Relaxed structures from a DFT study of Rh on Pb's site in Pb2ZrTiO6 (R3m)

They can include metastable forms and reference structures, such as a clean host or a free molecule. Learned potentials proposed many of the starting structures, and made any amorphous part.

A periodic cell (O36Pb11RhTi6Zr6, atomic moments summing to 0.9 μB), relaxed in r2SCAN with forces of up to 0.10 eV/Å left:
60
Lattice="5.7339 -6.621 -4.7477 -2.867 8.2762 -4.7477 5.7339 6.621 4.7477" pbc="T T T"
O 4.404 2.36 -7.38
Ti 2.854 1.676 -6.224
O 5.722 -1.669 -5.287
O 4.254 0.724 -5.265
O 2.923 3.29 -5.252
O 1.444 5.778 -5.318
O 4.343 5.793 -5.307
O 7.187 5.793 -5.328
Pb 2.987 -1.607 -4.846
Pb 5.653 3.371 -4.822
Rh 7.267 7.483 -4.124
Zr 5.766 0.031 -3.901
Zr 8.607 4.948 -3.888
Zr 2.791 4.969 -3.919
O 4.28 -0.943 -2.868
O 7.269 -0.895 -2.875
O 5.594 1.768 -2.867
O 1.361 4.03 -2.855
O 7.115 4.028 -2.858
O 4.397 4.186 -2.866
O 2.963 6.707 -2.86
O 1.549 9.033 -2.919
O 4.258 9.055 -2.857
O 8.654 6.701 -2.81
O 7.34 9.102 -2.842
Pb 5.578 -3.208 -2.522
Pb 8.824 1.712 -2.486
Pb -0.128 6.777 -2.488
Pb 2.973 1.716 -2.438
Pb 5.362 6.493 -2.4
Ti 8.532 -1.696 -1.609
Ti 2.817 -1.625 -1.495
Ti 0.04 3.318 -1.476
Ti 5.788 3.289 -1.514
Ti 2.815 8.34 -1.54
O 2.968 -0.002 -0.569
O 8.679 0.015 -0.611
O 4.297 2.505 -0.571
O 9.974 2.587 -0.574
O 5.71 4.975 -0.584
O 4.274 7.428 -0.561
O 1.397 7.496 -0.591
O 2.888 9.931 -0.569
O 4.348 12.343 -0.568
O 1.441 2.506 -0.529
O 7.121 2.453 -0.515
O 7.181 7.493 -0.491
Pb 5.685 0.102 -0.069
Pb 2.944 4.934 -0.083
Pb 5.692 9.917 -0.069
Zr 8.616 1.669 0.848
Zr 2.754 1.614 0.862
Zr 5.789 6.629 0.885
O 4.254 5.688 1.833
O 2.903 3.389 1.879
O 8.679 3.378 1.899
O 7.264 5.675 1.893
O 5.62 8.362 1.9
O 4.375 10.707 1.869
Pb 5.766 3.432 2.245
